We ran DFT-PBEsol on Na3ReO4 [Imm2] (remark: doubtful) and found that its m_e* is 5.39 m_e.

When GaInP2 [P3m1, no. 156] ((0001) in-plane biaxial strain of -3%) is calculated with DFT-r2SCAN, the m_e* is 0.13 m_e. As measured, GaInP2 (alloy, F-43m) has an electron mass of 0.092 m_e (film, optically detected cyclotron resonance).

When ZnPbMg2S4 [P3m1, no. 156] (in the Mg2HgZnS4 lattice) is calculated with SCAN+rVV10, the m_e* is 0.66 m_e.

When zircon-type gadolinium vanadate (ε_[110] = +1.5%, uniaxial) is calculated with DFT-PBEsol, the m_e* is 1.03 m_e.

When HgFr4P2 [R-3m, no. 166] is calculated with DFT-HSE06, the m_e* is 0.24 m_e.

We ran WC on MgAg2SiO4 [I-4, no. 82] (under 6 GPa) and found that its m_e* is 0.35 m_e.

When phosphoric acid [Cm, no. 8] is calculated with rev-vdW-DF2, the m_e* is 0.51 m_e.

When AgSc4AlSe8 [P-42m] is calculated with DFT-r2SCAN, the m_e* is 2.94 m_e.

When ZrGe2Si3N8 [Pm] is calculated with SCAN, the m_e* is 0.52 m_e.

We ran DFT (LDA) on C17H15NO4 [P1, no. 1] and found that its m_e* is 4.47 m_e.

We ran DFT-PBEsol on BaCu2Se2 [Pnma] (-1.5% biaxial strain in the (001) plane) and found that its m_e* is 0.16 m_e.

We ran optB88-vdW on ZrHf3S8 [R-3m, no. 166] (ε_[1-100] = +2.4%, uniaxial) and found that its m_e* is 0.50 m_e.

We ran DFT-PBEsol on AlBiCu2Se4 [I-42m, no. 121] (remark: doubtful: the gap is so narrow that the bands may be inverted) and found that its m_e* is 0.67 m_e.

When nitrogen [C2/c, no. 15] (under 4 GPa) is calculated with HSE06+D3, the m_e* is 1.36 m_e.

We ran DFT-PBEsol on Mg3Hg2S4Se [R3m, no. 160] and found that its m_e* is 0.10 m_e.

When RbIF6 [R-3m, no. 166] is calculated with DFT-r2SCAN (remark: doubtful), the m_e* is 2.50 m_e.

When SiIBr2 [C2/m, no. 12] is calculated with DFT (LDA), the m_e* is 1.05 m_e.

When Sn4ZrS4Se6 [P3m1, no. 156] is calculated with r2SCAN+D3(BJ), the m_e* is 0.51 m_e.

We ran r2SCAN+rVV10 on SnZnSSe [P63mc, no. 186] (ε_biax = +1% in the (0001) plane, all other strains zero) and found that its m_e* is 0.43 m_e.

When Sn2ZrO6 [P-31m, no. 162] is calculated with DFT-PBEsol, the m_e* is 0.37 m_e.

When MnMg2Cl6 [C2/m, no. 12] (ferromagnetic) is calculated with r2SCAN+rVV10 (remark: doubtful), the m_e* is 1.96 m_e.

We ran rVV10 on C6N6O3 [P21, no. 4] and found that its m_e* is 2.49 m_e.

When ZrAl2BaO6 [R-3, no. 148] is calculated with revTPSS, the m_e* is 0.62 m_e.

We ran PBEsol+SOC on Al5InP2As4 [P3m1, no. 156] ((0001) in-plane biaxial strain of -0.5%) and found that its m_e* is 0.33 m_e.